Calculated properties

At the PET-OMat-S (machine-learned potential) level, NiAuIn₂ in P3̄m1 shows a Voigt–Reuss–Hill shear modulus of 24.84 GPa, a Hill Young's modulus E_H of 67.24 GPa, an elastic stiffness coefficient c11 of 97.92 GPa, an elastic stiffness coefficient c12 of 65.22 GPa, an elastic stiffness coefficient c13 of 53.90 GPa and an elastic stiffness coefficient c33 of 155.3 GPa.
According to PET-OMAD-S (machine-learned potential), dicalcium cuprate (Ca₂CuO₃) in Immm has a Voigt–Reuss–Hill shear modulus of 66.96 GPa, a Hill Young's modulus E_H of 169.1 GPa, a Voigt-Reuss-Hill Poisson ratio ν_VRH of 0.263, a v_L (polycrystal) of 6.925 km s⁻¹, a polycrystalline shear wave velocity of 3.928 km s⁻¹ and a Debye temperature derived from elastic moduli of 564.4 K. In the lab, it shows a Debye temperature of 513 K (polycrystal, calorimetric, heat capacity fit).
According to PET-MAD-S 1.6 (machine-learned potential), AlPbP in P3m1 has a Voigt–Reuss–Hill shear modulus of 15.69 GPa, a Hill Young's modulus E_H of 43.08 GPa, an elastic stiffness coefficient c11 of 99.22 GPa, an elastic stiffness coefficient c12 of 38.71 GPa, an elastic stiffness coefficient c13 of 31.44 GPa and an elastic stiffness coefficient c33 of 105.6 GPa.
At the MACE-MPA-0 (machine-learned potential) level, CaRhSn in P4/nmm shows a Voigt–Reuss–Hill shear modulus of 21.87 GPa, a Hill Young's modulus E_H of 56.19 GPa, an elastic stiffness coefficient c11 of 72.59 GPa, an elastic stiffness coefficient c12 of 24.44 GPa, an elastic stiffness coefficient c13 of 31.84 GPa and an elastic stiffness coefficient c33 of 69.65 GPa.
According to MACE-MPA-0 (machine-learned potential), Hf4AsGeN2 in P-6m2 has a Voigt–Reuss–Hill shear modulus of 64.73 GPa, a Hill Young's modulus E_H of 170.6 GPa, an elastic stiffness coefficient c11 of 206.9 GPa, an elastic stiffness coefficient c12 of 112.0 GPa, an elastic stiffness coefficient c13 of 130.5 GPa and an elastic stiffness coefficient c33 of 258.8 GPa.
At the GGA-PBEsol level, CdAs2 in I4122 shows a Voigt–Reuss–Hill shear modulus of 20.31 GPa, a Hill Young's modulus E_H of 52.99 GPa, an elastic stiffness coefficient c11 of 50.96 GPa, an elastic stiffness coefficient c12 of 38.86 GPa and an elastic stiffness coefficient c13 of 37.08 GPa.
At the GGA-PBEsol level, ordered ZnSi₀.₅Ge₀.₅Sb₂ in I4̄ shows a Voigt–Reuss–Hill shear modulus of 30.52 GPa, a Hill Young's modulus E_H of 77.17 GPa, a highest phonon frequency at q = 0 for the cell used in the calculation of 328.7 cm^-1, a ΔH_mix relative to ZnGeSb₂ (I4̄2d) and ZnSiSb₂ (I4̄2d) of 0.158 meV atom⁻¹, a Voigt-Reuss-Hill Poisson ratio ν_VRH of 0.264 and a v_L (polycrystal) of 4.194 km s⁻¹.
According to SOGGA, FeGa2 in Fddd has a Voigt–Reuss–Hill shear modulus of 83.92 GPa, a Hill Young's modulus E_H of 215.2 GPa, a highest phonon frequency at q = 0 for the cell used in the calculation of 317.7 cm^-1, a Voigt-Reuss-Hill Poisson ratio ν_VRH of 0.282, a v_L (polycrystal) of 5.675 km s⁻¹ and a polycrystalline shear wave velocity of 3.126 km s⁻¹.
According to SevenNet-0 (machine-learned potential), Ta₂CrMnCo₂ in C2/m has a Voigt–Reuss–Hill shear modulus of 46.15 GPa, a Hill Young's modulus E_H of 127.7 GPa, a highest phonon frequency at q = 0 for the cell used in the calculation of 285.9 cm^-1, a ΔH_mix relative to Ta₂CrMn₃ (R3̄m) and Ta₂CrCo₃ (R3̄m) of 14.68 meV atom⁻¹, a Voigt-Reuss-Hill Poisson ratio ν_VRH of 0.384 and a v_L (polycrystal) of 4.439 km s⁻¹.
According to PET-OMat-S (machine-learned potential), Ni₉Ga₂Ge in P3̄m1 has a Voigt–Reuss–Hill shear modulus of 78.46 GPa, a Hill Young's modulus E_H of 205.9 GPa, a highest phonon frequency at q = 0 for the cell used in the calculation of 279.7 cm^-1, a ΔH_mix relative to Ni₃Ge (Pm3̄m) and Ni₃Ga (Pm3̄m) of -1.045 meV atom⁻¹, a Voigt-Reuss-Hill Poisson ratio ν_VRH of 0.312 and a v_L (polycrystal) of 5.653 km s⁻¹.
According to MACE-MPA-0 (machine-learned potential), La₂ScInO in P4/mmm has a Voigt–Reuss–Hill shear modulus of 31.56 GPa, a Hill Young's modulus E_H of 82.53 GPa, an elastic stiffness coefficient c11 of 117.1 GPa, an elastic stiffness coefficient c12 of 28.88 GPa, an elastic stiffness coefficient c13 of 62.44 GPa and an elastic stiffness coefficient c33 of 106.5 GPa.
At the GGA-PBEsol level, Pb2MgSe3 in P-3m1 shows a Voigt–Reuss–Hill shear modulus of 28.75 GPa, a Hill Young's modulus E_H of 73.87 GPa, an elastic stiffness coefficient c11 of 89.19 GPa, an elastic stiffness coefficient c12 of 36.34 GPa and an elastic stiffness coefficient c13 of 44.00 GPa.